Simulation summary

DFT (LDA) predicts that HgCdSTe (space group P3m1) (+1.5% uniaxial strain along [11-20]) has a volume of 28 Å³ per atom.
DFT-PBE predicts that TiMo3N4 (space group P2/m) (on the lattice of HfMo3N4) has a density of states within about 0.2 eV of the Fermi level of 0.484 states/eV per atom.
DFT-PBE predicts that trigonal ZnHgCdS₃ (space group P3m1, No. 156) has a density of 5.398 g/cm³, a mean distance to the nearest neighbour of 2.468 Å, a lattice constant a of 4.084 Å, a lattice constant c of 10.11 Å and a mean distance from the S site to its 4 nearest neighbours of 2.513 Å.
DFT-PBE gives trigonal Ca₂SrF₆ (space group P3̄m1, No. 164) a mean electron mass of 0.54 electron masses.
DFT-PBEsol predicts that monoclinic NiPtSi (space group Pm, No. 6) has a mean distance from the Ni site to its first shell of neighbours of 2.507 Å.
DFT-PBEsol gives rhombohedral lithium bismuthate (space group R3c, No. 161) a volume of 12 Å³ per atom.
r2SCAN+rVV10 gives HfTi3Si8 (space group Amm2) (remark: doubtful: it includes the strain energy of another functional's geometry) an energy of formation of -0.6 eV per atom.
SevenNet-l3i5 (machine-learned potential) predicts that monoclinic PdNi₂Co (space group P2/m, No. 10) has a shear modulus (Hill average) of 75.92 GPa, a Young's modulus (Hill average) of 203.6 GPa, a Poisson's ratio (Hill average) of 0.341, a longitudinal speed of sound in a polycrystal of 5.706 km/s, a transverse speed of sound in a polycrystal of 2.806 km/s and an elastic Debye temperature of 407.8 K.
DFT-r2SCAN predicts that rhombohedral Co₉NbTa₂ (space group R3m, No. 160) has a density of states within about 0.4 eV of the Fermi level of 0.875 states/eV per atom.
DFT-PBE predicts that rhombohedral GaTlSSe (space group R3m, No. 160) has an elastic constant C44 of 22.20 GPa, a Poisson's ratio (Hill average) of 0.306, a longitudinal speed of sound in a polycrystal of 3.343 km/s, a transverse speed of sound in a polycrystal of 1.767 km/s and an elastic Debye temperature of 203.4 K.
DFT-r2SCAN predicts that tetragonal CuTlO (space group P4₃22, No. 95) has a mean electron mass of 0.40 electron masses.
mBJ gives CaIn2ZrO6 (space group R32) a hole mass (harmonic mean over directions) of 1.701 m_e.
DFT-PBE predicts that orthorhombic Sn₈HgAu (space group C222, No. 21) (ε_[100] = +1.6%, uniaxial) has a lattice constant a of 6.863 Å, a lattice constant b of 11.95 Å, a lattice constant c of 6.695 Å, a density of 8.147 g/cm³, a mean distance to the nearest neighbour of 2.934 Å and a shortest distance from Hg to its first shell of neighbours of 3.013 Å.
Measurements on AlTaO4 (C2/m) find a volume of 11.73 Å³/atom (diffraction). MACE-MPA-0 (machine-learned potential) predicts that tetragonal aluminum tantalate (space group I4̄m2, No. 119) has a volume of 12 Å³ per atom.
PET-OMat-S (machine-learned potential) predicts that MnFe2Pd2Ni7 (space group P4mm) has an elastic constant C44 of 121.3 GPa.
DFT-PBE predicts that tetragonal AlGa₂P₃ (space group I4̄m2, No. 119) has a calculated band gap of 1.7 eV.
DFT-PBE gives monoclinic Al₃GaIn₄N₈ (space group Cm, No. 8) a volume of 13 Å³ per atom.
DFT-PBEsol predicts that fluorite-type Sn₂Pt has an elastic constant C44 of 23.67 GPa, a Poisson's ratio (Hill average) of 0.383, a longitudinal speed of sound in a polycrystal of 3.646 km/s, a transverse speed of sound in a polycrystal of 1.586 km/s and an elastic Debye temperature of 189.2 K.
MACE-MPA-0 (machine-learned potential) gives CrFeCoSi (space group F-43m) (at 10 GPa) a volume of 10 Å³ per atom.
r2SCAN+rVV10 predicts that GeSb2Te4 (space group R3m) has a volume of 31 Å³ per atom.
SevenNet-l3i5 (machine-learned potential) predicts that tetragonal NbZrSr₂O₆ (space group P4/mmm, No. 123) has a bulk modulus of 160 GPa.
DFT-r2SCAN gives orthorhombic Cd₃TeS₂ (space group Cmc2₁, No. 36) a longest distance from Te to its first shell of neighbours of 2.831 Å.
DFT-PBEsol gives trigonal In₂AlAsBi₂ (space group P3m1, No. 156) (at 2 gigapascals) a lattice constant a of 4.450 Å, a lattice constant c of 10.91 Å, a density of 6.650 g/cm³, a mean distance to the nearest neighbour of 2.647 Å and a mean distance from the Bi site to its 4 nearest neighbours of 2.785 Å.
DFT-PBEsol gives NbTeF2 (space group P4/mmm) a lowest optical phonon at the zone centre (negative if imaginary) of 69.87 cm⁻¹.